DFT results

| crystal | space group | system | method | energy of formation [eV per atom] | experimental value |
|---|---|---|---|---|---|
| Mg7LaRbAs6 | #146 | - | DFT-r2SCAN | -0.90 | - |
| Pb6NdLi | #99 | - | DFT-r2SCAN | -0.30 | - |
| PbTa3S6 | P63/mcm | - | DFT-r2SCAN | -1.19 | - |
| InGeI3 | #62 | - | r2SCAN+rVV10 | -0.39 | - |
| DyI3 | #63 | - | rev-vdW-DF2 | -1.39 | DyI3 (hexagonal, R-3): formation enthalpy = -607 kJ/mol |
| Mo2TeBr5 | #12 | spin polarization neglected | r2SCAN+D4 | -0.50 | - |
| face-centered cubic Pr | - | - | DFT-r2SCAN | 0.01 | - |
| FeCu4S10 | #12 | - | DFT-PBE | -0.14 | - |
| TiRuOsSi | F-43m | - | DFT-r2SCAN | -0.84 | - |
| LaPd2Cu | Cmcm | - | DFT-PBE | -0.58 | - |
| GaRh2 | #139 | - | DFT-PBE | -0.37 | - |
| ThBiRaFrO6 | #216 | - | DFT-r2SCAN | -2.42 | - |
| MnCl | #166 | - | r2SCANh | -1.15 | - |
| CdSr2Br6 | #166 | - | vdW-DF3-opt2 | -1.69 | - |
| Al7Gd2 | #74 | - | DFT-r2SCAN | -0.38 | - |
| CoTiAs2O6 | I-42d | - | r2SCAN+U | -1.91 | - |
| BrCl2I | #39 | - | r2SCAN+D4 | -0.13 | - |
| ThRu2Si2 | P4/nmm | - | DFT-r2SCAN | -0.85 | - |
| K2SO4 | #63 | - | DFT-PBE | -1.86 | K2SO4 (arcanite, Pnma): formation enthalpy = -1437.8 kJ/mol (298 K) |
| In3Ho5 | #12 | - | DFT-r2SCAN | -0.52 | - |
| NiCuNa4S4 | #2 | - | DFT-r2SCAN | -0.91 | - |
| Fe2Hg5Ca3O10 | #8 | - | r2SCAN+U | -1.59 | - |
| CeTeCl | #129 | - | r2SCAN+rVV10 | -2.22 | - |
| InNiKF6 | #149 | - | r2SCAN+U | -2.72 | - |
| CsCl-type ZnLa | #221 | - | DFT-r2SCAN | -0.33 | formation enthalpy = -59.99 kJ/mol (powder, 298 K, solution calorimetry in liquid tin) |
| Bi2RbF7 | #5 | - | r2SCAN+rVV10 | -2.72 | - |
| AuPd2CsS4 | #12 | - | r2SCAN+rVV10 | -0.55 | - |
| Al2Fe2Ba2H13 | #174 | - | DFT-r2SCAN | -0.27 | - |
| Cu6CrO8Cl | Fm-3m | - | DFT-r2SCAN | -1.02 | - |
| MnPb2F6 | #64 | - | r2SCAN+U | -2.68 | - |
| HgCuF4 | #140 | - | DFT-r2SCAN | -1.73 | - |
| Ge2VO6 | Pmn21 | - | r2SCAN+U | -2.10 | - |